Calculated properties

GAM run on Co₉ZnGa₂ (P4/mmm, no. 123), at 12 GPa finished: magnetic moment = 1.11 Bohr magnetons per atom
vdW-DF2 run on Pt₃Cu₄ (R3m, no. 160), +3% biaxial strain in the (10-10) plane finished: N(E) within ~0.2 eV of EF = 0.492 states/eV per atom
r2SCAN-L run on Co2As (I4/mmm) finished: cell volume per atom = 12.9 Å³/atom [experiment: Co2As (P-62m): volume = 12.40 Å³/atom (diffraction)]
PET-OMAD-S (machine-learned potential) run on WPdTe3Se (P3m1) finished: Hill shear modulus = 16.40 GPa, Hill Young's modulus EH = 44.77 GPa, C11 = 96.14 GPa, C12 = 47.88 GPa, C13 = 42.69 GPa, C33 = 58.52 GPa
DFT (LDA) run on C₁₄H₂₄N₂NiO₁₅P₄ (C2/c, no. 15), -1% biaxial strain in the (001) plane finished: maximum local spin moment = 1.530 μB
DFT-PBEsol run on FeIrPtGa (F-43m) (remark: without LO-TO splitting) finished: ω_max(Γ) = 209 1/cm
BEEF-vdW run on BaSrHgGe (F4̄3m, no. 216), on the lattice of BaSrHgSn finished: B0 = 19 GPa
HISS run on CdHgSi₂P₄ (I4̄, no. 82), on the lattice of MgHgSi2P4 finished: theoretical bandgap = 2.16 eV